Simulation summary

Sn3 Zr5 [P63/mcm] / r2SCAN+rVV10 / atomization energy per atom: 5.71 eV atom⁻¹
zinc indium telluride (ZnIn2Te4) [I-4] / rev-vdW-DF2 / volume per atom: 33.8 Å³ per atom
Rb1 Se2 Tb1 [R-3m] / HSEsol (remark: 4f levels left out) / calculated smallest direct gap: 3.42 eV
CuSiO3·H2O dioptase / revPBE / calculated smallest direct gap: 0.97 eV; vs measured: band gap 3.8 eV (rhombohedral dioptase, hexahydrate, powder, 300 K, UV-VIS reflectance)
calcite calcium carbonate / r²SCAN / c66: 47.5 GPa; vs measured: C66 43.3 GPa (calcite, single crystal)
Nb2 O15 Pb2 Se4 [C2/c] / r2SCAN+D4 / ΔHf: -1.62 eV atom⁻¹
barium pentatitanate (BaTi5O11) [P21/c] / RPBE / cell parameter a: 7.707 Å / unit-cell edge length b: 14.394 Å / cell parameter along the c axis: 10.139 Å / lattice angle β: 130.27 °
UAs2 [P4/nmm] / AM05 / cell parameter a: 3.903 Å / cell parameter along the c axis: 7.882 Å; vs measured: a = 3.962, c = 8.134 Å
lithium oxide (Li2O) [Fm-3m] / revPBE+D3 / volume per atom: 7.5 Å³ per atom; vs measured: volume 8.19 Å³/atom (diffraction)
skutterudite LaOs4Sb12 / r²SCAN / volume per atom: 24.2 Å³ per atom
tetragonal europium orthovanadate [I41/amd] / vdW-DF2 / ΔHf: -3.08 eV atom⁻¹
A15 Ti3Ir [Pm-3n] / DFT-LDA / vL: 4.69 km s⁻¹ / shear wave velocity: 1.12 km s⁻¹ / T_Debye: 153 K; vs measured: Debye temperature 239 K (polycrystal, calorimetric, T³ term of the low-temperature heat capacity)
B1 sodium chloride, with r2SCAN cell and atomic positions / G₀W₀@HSE06 / calculated smallest direct gap: 8.82 eV; vs measured: band gap 8.8 eV (cubic)
wurtzite BeO [P63mc] / PBE+D3 / isotropic shear modulus: 159 GPa / polycrystalline elastic modulus E: 383 GPa / Poisson's ratio of a randomly oriented polycrystal: 0.207 / c11: 444 GPa / c12: 124 GPa / c13: 86.3 GPa; vs measured: shear modulus 161.8 GPa (bromellite, ultrasonic), Young's modulus 310 GPa (ceramic, 98% BeO), Poisson's ratio 0.26 (ceramic, 99.5% BeO), C11 470 GPa (bromellite), C12 126.5 GPa (single crystal, 300 K), C13 88.5 GPa (wurtzite, 298 K, ultrasonic)
MoSi2-type OsAl2 / r2SCAN+rVV10 / volume per atom: 13.7 Å³ per atom
B1 magnesium oxide / r2SCAN+D3 / isotropic shear modulus: 141 GPa / polycrystalline elastic modulus E: 333 GPa / Poisson's ratio of a randomly oriented polycrystal: 0.178 / c11: 329 GPa / c12: 93.8 GPa / c13: 93.8 GPa; vs measured: shear modulus 131 GPa (periclase, 298 K, VRH aggregate from single-crystal moduli), Young's modulus 310 GPa (ceramic, typical value), Poisson's ratio 0.18 (rock salt, 293 K), C11 294 GPa (cubic), C12 95.1 GPa (rock salt, single crystal, 300 K, Brillouin light scattering with XRD)
scheelite-type calcium tungstate / r²SCAN / isotropic shear modulus: 38.0 GPa / polycrystalline elastic modulus E: 99.1 GPa / Poisson's ratio of a randomly oriented polycrystal: 0.304 / c11: 152 GPa / c12: 66.5 GPa / c13: 48.2 GPa; vs measured: shear modulus 37.41 GPa (tetragonal, 293 K, Hill average of single-crystal elastic constants), Young's modulus 96 GPa, Poisson's ratio 0.293 (tetragonal, 295 K, Hill average of measured adiabatic single-crystal elastic constants), C11 146 GPa (tetragonal, single crystal, 298 K), C12 55.4 GPa (single crystal, 293 K), C13 58.9 GPa (4.2 K, ultrasound velocities)
rutile manganese(II) fluoride / AM05 / vL: 5.64 km s⁻¹ / shear wave velocity: 2.67 km s⁻¹ / T_Debye: 370 K; vs measured: longitudinal speed of sound 5.71 km/s (rutile, polycrystal), transverse speed of sound 2.76 km/s (rutile, polycrystal), Debye temperature 393 K (from elastic constants)
chromium (Cr) [Im-3m] / RPBE / cell parameter a: 2.906 Å; vs measured: a = 2.88 Å
ThCr2Si2-type LaPd2As2 / r2SCAN0 / volume per atom: 19.2 Å³ per atom
aragonite-type strontium carbonate / SCAN / isotropic shear modulus: 35.7 GPa / polycrystalline elastic modulus E: 90.8 GPa / Poisson's ratio of a randomly oriented polycrystal: 0.272 / c11: 71.5 GPa / c12: 36.9 GPa / c13: 44.2 GPa; vs measured: shear modulus 32 GPa (strontianite (aragonite type), single crystal, 298 K, aggregate from single-crystal stiffnesses, Brillouin spectroscopy)
perovskite KNiF3 [Pm-3m] / r²SCAN / cell parameter a: 3.997 Å; vs measured: a = 4.01 Å
orthorhombic LaGaO3 [Pnma] / rVV10 / bulk modulus B: 154 GPa; vs measured: bulk modulus 165 GPa (second-order Birch-Murnaghan fit to published V-P data)
W10O29 [P2/m] / HSE / cell parameter a: 12.023 Å / unit-cell edge length b: 3.763 Å / cell parameter along the c axis: 23.656 Å / lattice angle β: 94.21 °; vs measured: a = 12.08, b = 3.782, c = 23.62 Å (polycrystal, powder X-ray diffraction, on the paper's own axes)